Computed values

* SrAgSeBr [P4/nmm]: r²SCAN calculated band gap Eg 1.13 eV
* Si2GeSn [Pmm2], -0.8% biaxial strain in the (001) plane: PBEsol average volume per atom 24.1 Å3/atom
* Ge3N2P2 [Pm]: PBE average volume per atom 16.5 Å3/atom
* LaYO3 [P-3m1], +1% biaxial strain in (10-10), no Poisson relaxation: HSE06@PBE calculated band gap Eg 5.75 eV
* Sm2Ni3Si5 [Ibam]: PBE enthalpy of formation -0.79 eV atom⁻¹
* InGa3PAs3 [Pmm2], +3% uniaxial strain along [010]: HSE03 calculated minimum direct band gap 0.643 eV
* MoSn3S8 [R-3m], -1.2% equibiaxial strain in (11-20): MACE-MPA-0 (machine-learned potential) average volume per atom 22.9 Å3/atom
* LaFe3Si2 [P6/mmm], moments aligned ferromagnetically: PBE lattice parameter a 5.321 Å, mass density 6.712 g cm⁻³, nearest-neighbor distance averaged over all atoms 2.503 Å
* Ga2AlAs3 [P3m1]: optB88-vdW average volume per atom 24.1 Å3/atom
* NbMoN2 [P63/mmc]: PBEsol (remark: doubtful: it includes the strain energy of another functional's geometry) enthalpy of formation -0.95 eV atom⁻¹
* Sc2GaAl3N6 [Cm], +2% biaxial strain in (100), no Poisson relaxation: PBE orientationally averaged effective hole mass (harmonic average) 0.350 m_e, energy difference ΔE with respect to the unstrained lattice 12.51 meV/atom, average in-plane stress (σxx + σyy)/2 (tensile > 0) 9.997 GPa
* PdCuAuSn [Pmm2], -2.4% biaxial strain in the (100) plane: r²SCAN average volume per atom 16.1 Å3/atom
* NbSSe [R3m]: PBE+D3(BJ) DOS within ~0.2 eV of EF 0.885 states/eV per atom, average Fermi velocity 2.319 10⁵ m/s, Hill shear modulus 32.92 GPa, Hill-averaged Young's modulus 82.30 GPa, elastic stiffness coefficient c11 170.0 GPa, elastic stiffness coefficient c12 53.58 GPa
* scheelite-type AgTcO4: PBEsol average volume per atom 13.1 Å3/atom; vs observed: volume 13.84 Å³/atom (100 K, diffraction)
* ZrSiC2 [R3m], -0.8% strain applied along the [0001] axis: PBEsol (remark: doubtful) ε(0) 20.5
* ZnHfO3 [R3c]: PET-MAD-S 1.6 (machine-learned potential) Hill shear modulus 82.11 GPa, Hill-averaged Young's modulus 213.7 GPa, elastic stiffness coefficient c11 315.5 GPa, elastic stiffness coefficient c12 146.8 GPa, elastic stiffness coefficient c13 116.2 GPa, elastic stiffness coefficient c33 243.2 GPa
* AlB5N6 [Amm2], under 3 GPa pressure: LDA (remark: doubtful) orientationally averaged effective hole mass (harmonic average) 1.148 m_e
* ordered Sn0.2Si0.8C [R3m], -1% equibiaxial strain in (10-10): LDA energy difference ΔE with respect to the unstrained lattice 3.603 meV/atom, average in-plane stress (σxx + σyy)/2 (tensile > 0) -5.106 GPa
* NiClI [R3m]: LDA enthalpy of formation -0.53 eV atom⁻¹
* InS, ultrathin sheet: r²SCAN wavenumber of the lowest-lying optical phonon at the Brillouin zone centre (negative if imaginary) 45.22 cm⁻¹
* CuMnSb [I-4m2], +2% equibiaxial strain in (100): WC (remark: doubtful: the average over energy may be far from the value at the Fermi level itself, and can even change the other way) DOS within ~0.4 eV of EF 0.380 states/eV per atom
* TiCrC2 [P4/mmm], same cell size and shape as TiNbC2: PBEsol nearest-neighbor distance averaged over all atoms 2.182 Å, average Cr-site bond length (6 nearest neighbors) 2.190 Å
* PdFePt3Ni3 [P-4m2]: r²SCAN calculated band gap Eg 0.00 eV
* Mn6PbGe [P4/mmm]: PBEsol (remark: not the ground state) net spin moment 1.76 μB per atom
* η2-AlCu, +1.2% equibiaxial strain in (001): LDA lattice parameter a 11.99 Å, unit-cell parameter b 4.071 Å, c-axis length 6.764 Å, mass density 5.588 g cm⁻³, nearest-neighbor distance averaged over all atoms 2.436 Å, minimum first-shell coordination distance d_min of Al 2.366 Å; vs observed: unstrained AlCu (η, C2/m): density 5.31 g/cm³
* MgZnSe2 [P3m1], +0.5% uniaxial strain along [1-100]: PBE average volume per atom 25.3 Å3/atom
* LuAgS2 [I41/amd]: PBE CBM effective mass 0.26 m_e
* CdCl2 [R-3m], +1% strain applied along the [11-20] axis: PBE+D3(BJ) energy difference ΔE with respect to the unstrained lattice 0.247 meV/atom, axial stress under uniaxial loading (tensile positive) 0.414 GPa
* Co2Ni3Si10 [I4/mmm]: SevenNet-l3i5 (machine-learned potential) average volume per atom 13.1 Å3/atom
* GaVO4 [Cmmm], under 5 GPa pressure: PBEsol longest O–neighbour distance in the first coordination sphere 2.027 Å, volume change -2.388 %
* VNbO4 [P21/c]: r²SCAN (remark: doubtful: it includes the strain energy of another functional's geometry) enthalpy of formation -2.80 eV atom⁻¹
* cubic CsPbF3, under 2 GPa pressure: r²SCAN+rVV10 calculated band gap Eg 3.11 eV